DFT results

In experiments on unstrained YVO4 (zircon, I41/amd), the band gap is 3.8 eV (single crystal, optical absorption and reflectance).
Q: What does hybrid DFT (HSE06) give for scheelite-type YVO4 in No. 88 ((100)-plane biaxial strain: -2%)?
A: The calculated energy band gap is 4.30 eV.

Task: estimate the LMBJ result for SnSi3 in P-4m2 (+3% uniaxial strain along [100], other dimensions held).
Answer: calculated energy band gap 0.74 eV

Task: estimate the DFT (r2SCAN) result for monoclinic Ag2AlInO4 in No. 12.
Answer: average distance d_avg from Al to the 6 nearest atoms 1.957 Å and average distance d_avg from In to the 6 nearest atoms 2.155 Å

Task: estimate the DFT (r2SCAN) result for tetragonal Hf4MoPd in No. 123.
Answer: formation energy from the elements -0.21 eV/atom

Q: What does DFT (r2SCAN) give for LaCoPoO6 in P312 (+4.5% biaxial strain in the (0001) plane, other dimensions held)?
A: The calculated E_g (direct) is 1.227 eV.

Q: What does DFT-PBEsol give for hexagonal In3V2NiSe6 in No. 189?
A: The volume per atom is 21.4 Å3/atom.

Task: estimate the DFT-PBEsol result for CdZn3Se3Te in P3m1 (+0.75% uniaxial strain along [11-20]).
Answer: volume per atom 25.1 Å3/atom

Task: estimate the PBEsol+DMFT result for CaVNiAs2 in I-4m2.
Answer: long-time d-shell moment in the paramagnet (maximum over sites) 0.926 μ_B, highest instantaneous on-site magnetic moment of the d electrons 2.101 μ_B and QP mass enhancement 1.830

Q: What does rVV10 give for monoclinic InSiTe2S in No. 5?
A: The volume per atom is 29.2 Å3/atom.

Q: What does DFT-PBEsol give for Y3Zn2Al in P4/mmm (remark: without LO-TO splitting)?
A: The highest Γ-point phonon frequency is 239 cm-1.

Task: estimate the DFT (r2SCAN) result for PNO in P32.
Answer: volume per atom 11.2 Å3/atom

Task: estimate the DFT (LDA) result for GeSc2Te4 in R-3m (+1% biaxial strain in the (0001) plane) (remark: without LO-TO splitting).
Answer: highest Γ-point phonon frequency 247 cm-1